DFT results

| compound | space group | case | experimental value | functional | result |
|---|---|---|---|---|---|
| CaZnPH | P63mc | - | - | HISS | calculated smallest direct gap 3.257 eV; hole effective mass (harmonic mean over directions) 0.404 m0 |
| LiAuS2 (100) surface | C2/m | t_film = 16.8 Å | - | SCAN | calculated smallest direct gap 1.354 eV |
| LiGaO2 | I-42d | - | LiGaO2 (Pna21): band gap = 5.6 eV (powder, optical band gap) | HISS | calculated smallest direct gap 6.041 eV |
| Ba2PI (11-20) surface | R-3m | t_film = 9.4 Å | - | HSE12+SOC | calculated smallest direct gap 2.100 eV |
| SrPtO3 (110) surface | Cmcm | t_film = 12.2 Å | - | HISS+SOC | calculated smallest direct gap 2.701 eV |
| CdHg2ZnS4 (100) surface | I-42m | t_film = 14.3 Å | - | HSE06 | calculated smallest direct gap 1.649 eV |
| CaH2PbO2Br2 | Cm | - | - | HSEsol | calculated smallest direct gap 4.176 eV |
| ordered WS1.5Se0.5 | P21/m | two-dimensional structure, 1-layer | - | HSEsol | calculated smallest direct gap 2.290 eV |